DFT results

* SrAgCuGe2 in I-4m2: r²SCAN+SOC N(E) within ~0.2 eV of EF 0.306 states/eV per atom
* Hf-Zr-Cu compound HfZr2Cu in #123, +1.6% biaxial strain in (001), no Poisson relaxation: PET-OMat-S (machine-learned potential) (remark: without LO-TO splitting) highest Γ-point phonon frequency 165 cm-1
* NaHClF in #31: DFT-LDA atomic volume 14 Å^3/atom
* SrCaMgSe3 in C2/c: r²SCAN+D3(BJ)-ATM formation energy -2.0 eV atom⁻¹
* hafnium platinum sulfide (HfPtS4) in #164, -1% biaxial strain parallel to (0001): HSE06+D3 lowest Γ-point phonon frequency excluding acoustic modes (imaginary reported as negative) 21.69 cm-1
* Mg4SbPN6 in Cm: r²SCAN Sb-site bond length averaged over the 4 nearest neighbours 1.980 angstrom
* lanthanum bismuth antimonide (La2BiSb2) in #71: MACE-MPA-0 (machine-learned potential) bulk modulus K 47 GPa
* Li10N3Br in #187, +1% biaxial strain parallel to (0001): MACE-MPA-0+D3(BJ) (machine-learned potential) E_strained − E_unstrained 0.900 meV per atom, ⟨σ∥⟩ (tension positive) 1.145 GPa
* Zr-Ni-Al compound ZrNi6Al in #123: GGA-PBEsol atomic volume 12 Å^3/atom
* indium gallium aluminum phosphide (InGaAl3P5) in #160: AK13 theoretical energy band gap 2.2 eV
* Lu2TeH4 in #166: r²SCAN Debye characteristic temperature from elastic data 369.7 K
* Hf-Ti-Rh-Bi compound Hf3TiRh4Bi4 in #215: PET-OMat-S (machine-learned potential) G_VRH 47.22 GPa, Young's modulus E in the Hill approximation 127.0 GPa, elastic constant C11 201.6 GPa, elastic constant C12 102.9 GPa, elastic constant C44 45.87 GPa, Poisson's ratio (Hill) 0.344
* praseodymium nickel silicide (PrNiSi2) in #38: r²SCAN net spin moment 0.6 μB/atom
* Ti-Mn-Rh-Sn compound TiMnRhSn in #216, in the unit cell of TiMnRhGe: optB88-vdW largest atomic spin magnetic moment 0.000 μ_B
* wolframite-type MgWO4 in P2/c, -0.8% biaxial strain in the (001) plane: GGA-PBEsol lowest Γ-point phonon frequency excluding acoustic modes (imaginary reported as negative) 98.43 cm-1, mean clamped-ion dielectric constant 4.446, isotropically averaged refractive index n(λ → ∞) 2.108; vs measured: unstrained MgWO4 (P2/c): refractive index 2.167 (at 1064 nm, greatest principal value, prisms)
* cobalt nickel zinc nitride (Co2NiZnN) in #123: r²SCAN atomic volume 10 Å^3/atom
* KTl2InF4 in Pm: LC-ωPBE (remark: doubtful: the run may have ended in a false, metastable or unconverged electronic or spin state) theoretical direct band gap 9.177 eV
* Zr3S3Se2Te in #156: DFT-LDA N(E) within ~0.2 eV of EF 0.195 states/eV per atom, G_VRH 26.01 GPa, Young's modulus E in the Hill approximation 63.76 GPa, elastic constant C11 116.7 GPa, elastic constant C12 24.39 GPa, elastic constant C13 12.56 GPa
* Hg6S5Se in #156: B3PW91 (remark: doubtful: the run may have ended in a false, metastable or unconverged electronic or spin state) theoretical energy band gap 0.3 eV
* HfZrAu4Cu2Zn4 in #12: SevenNet-l3i5 (machine-learned potential) (remark: doubtful: it relaxed to a cell whose proportions differ from the given one's by over 8%) shear sound speed (polycrystalline) 1.082 km s⁻¹, Debye characteristic temperature from elastic data 143.1 K
* MgTl2SiS4 in #121: PET-OMat-S (machine-learned potential) atomic volume 25 Å^3/atom
* Au5AgSi in P4/mmm: GGA-PBEsol formation energy -0.1 eV atom⁻¹
* HgZn2STe2 in #119: Stillinger-Weber (force field) atomic volume 27 Å^3/atom
* Hf-Rh-Cu-Al compound HfRhCuAl in #216: DFT-LDA formation energy -0.6 eV atom⁻¹